When TaGe$_2$ (space group P3$_2$12) is calculated with r²SCAN, the density of states within about 0.4 eV of the Fermi level is 0.301 states/eV per atom. When ZrGeO$_4$ (space group I-4m2) is calculated with SevenNet-0 (machine-learned potential), the energy of formation is -2.39 eV per atom. We ran PBE on the (11-20) surface of NiSnSb$_2$ (space group R3m) (6.3 Å thick film) and found that its work function is 4.44 eV. When a sheet of Pt2SSe3 (space group P2/m) (1 layer) is calculated with PBE+D3(BJ), the cleavage energy is 0.65 J/m². When an ultrathin sheet of WMoSe$_4$ (space group Cm) (1-layer slab) is calculated with HSE06@PBE, the electron affinity is 3.37 eV. We ran PET-OMat-S (machine-learned potential) on PtPdSi2 (space group P21/m) and found that its energy of formation is -0.61 eV per atom. We ran PBEsol on Y-site Cd in In$_2$YAlN$_4$ (space group Pm) (sublattice concentration 1/4) and found that its substitution energy is 5.05 eV. We ran PW91 on a (001)-oriented slab of TiAl$_2$ (film thickness ~12 Å) and found that its work function is 4.29 eV. When a neutral Ge vacancy defect in phenacite-type Ge$_3$N$_4$ (28-atom supercell, Ge-rich conditions) is calculated with MACE-MPA-0 (machine-learned potential), the defect formation energy is 8.64 eV. When Cu$_3$Al$_2$InO$_6$ (space group C2/m) is calculated with HSE06, the calculated band gap is 2.76 eV. We ran LDA on Mg3Sn (space group P63/mmc) and found that its calculated band gap is 0.00 eV. When a neutral Ti vacancy defect in Ti$_2$SiGe (space group C2/m) (vs. pure elements, 28 atoms/cell) is calculated with PET-OMat-S (machine-learned potential) (remark: doubtful: the cell's symmetry or starting geometry may have kept it from a lower structure), the defect formation energy is 1.81 eV. We ran PBEsol on a neutral As-on-Al antisite (site 3 of 3) in Ga2Al3P4As (space group Cm) (30-atom cell, from the pure elements) and found that its defect formation energy is 2.62 eV. As measured, ZnCd3O4 (alloy, Fm-3m) has an optical gap of 2.8 eV. When ZnCd$_3$O$_4$ (space group P-43m) is calculated with HSE06, the calculated band gap is 1.19 eV. We ran GFN1-xTB (tight binding) on TiMoS4 (space group P-6m2) (remark: doubtful: it relaxed to a cell whose proportions differ from the given one's by over 8%) and found that its bulk modulus is 55 GPa. When C substituting for N in delta′-Ti2N (space group I41/amd) (10% C) is calculated with PBEsol, the lattice constant a is 4.117 Å, the lattice constant c is 8.790 Å, the mean distance from the doped site to its 6 nearest neighbours is 2.069 Å and the change in volume per atom is 0.593 %. When the (100) surface of SnSi2 (space group I-4m2) (6.1 Å film, hydrogen-capped) is calculated with r²SCAN, the distance between the film's outermost nuclei other than H is 4.176 Å and the shortest distance between two atoms other than H is 2.342 Å. We ran PBEsol on a neutral Sb vacancy defect (site 2 of 6) in Ga$_2$AlSb$_3$ (space group P3m1) (simulation box of 36 atoms) and found that its mean outward shift of the defect site's first shell of neighbours is -0.611 Å and its largest shift of a host atom is 1.158 Å. We ran r²SCAN on neutral H at an interstitial site in PdAu (space group R-3m) (simulation box of 32 atoms) and found that its density of states within about 0.4 eV of the Fermi level is 0.532 states/eV per atom. We ran rVV10 on Te$_5$Se (space group C2) and found that its energy of formation is 0.00 eV per atom. We ran WC on the neutral Ta self-interstitial in α-Ta$_2$C (space group P-3m1) (simulation box of 27 atoms) and found that its density of states within about 0.4 eV of the Fermi level is 0.330 states/eV per atom. We ran PBEsol on the (010) surface of NbW3 (space group Cmmm) (6.7 Å film) and found that its mean distance to the nearest neighbour is 2.707 Å, its distance between the film's outermost nuclei is 4.636 Å and its shortest distance between two atoms is 2.672 Å. We ran PBE+D3(BJ) on W-site Ta in 2H-WS$_2$ (sublattice concentration 1/8) and found that its substitution energy is -0.64 eV. When a neutral P-on-As antisite in Sc2AsPO8 (space group I-4m2) (48-atom cell) is calculated with PBE, the calculated widest gap near the Fermi level is 4.000 eV and the calculated gap between filled and empty levels is 4.000 eV.